Calculated properties

## SiGa (space group I-4m2)
SCAN results
remark: doubtful: it includes the strain energy of another functional's geometry
formation energy: 0.39 eV per atom

## β-magnesium chloride
PBE+D3(BJ) results
formation energy: -2.02 eV per atom
measured: MgCl2 (R-3m): formation enthalpy -641.83 kJ/mol (298 K)

## GeSiO4 (space group No. 4)
PBE0@PBE results
calculated band gap: 6.88 eV

## CaRuO3 (space group I4/mcm)
DFT (PBEsol) results
magnetic moment: 0.07 μB per atom

## SnGeSi2O8 (space group No. 156)
MACE-MPA-0+D3(BJ) (machine-learned potential) results
lowest optical phonon at the zone centre (negative if imaginary): -233.4 cm⁻¹

## Pt2ThSi2 (space group No. 129)
CHGNet 0.3.0 (machine-learned potential) results
lowest optical phonon at the zone centre (negative if imaginary): 10.66 cm⁻¹

## AlInN2 (space group No. 156)
HSE06@PBE results
calculated smallest direct gap: 2.052 eV
measured: Al0.5In0.5N (alloy, wurtzite, P63mc): optical gap 2.56 eV (film, sputtered on sapphire, degenerate n-type 10^20-10^21 cm-3, Burstein-Moss shifted)

## TiW (space group Cmmm), -1% biaxial strain in the (001) plane
MACE-MPA-0 (machine-learned potential) results
energy relative to the unstrained cell: 3.388 meV/atom
mean in-plane stress, positive in tension: -3.461 GPa

## Ru2Rh3Co3 (space group P3m1)
WC results
calculated band gap: 0.00 eV

## GaBSb2 (space group R3m), on the lattice of InBSb2
r2SCAN+D3(BJ) results
density of states within about 0.2 eV of the Fermi level: 0.048 states/eV per atom

## Zn3CdO4 (space group No. 115)
PET-OMat-S (machine-learned potential) results
shear modulus (Hill average): 32.93 GPa
Young's modulus (Hill average): 90.36 GPa
elastic constant C11: 177.8 GPa
elastic constant C12: 66.16 GPa
elastic constant C13: 107.2 GPa
elastic constant C33: 143.2 GPa

## hexagonal Mg2Ni (space group P6222), -1.2% biaxial strain in the (11-20) plane
EAM (force field) results
remark: doubtful: it relaxed to a cell whose proportions differ from the given one's by over 8%
volume: 19.0 Å³ per atom
measured: unstrained Mg2Ni (P6222): volume 17.25 Å³/atom (diffraction)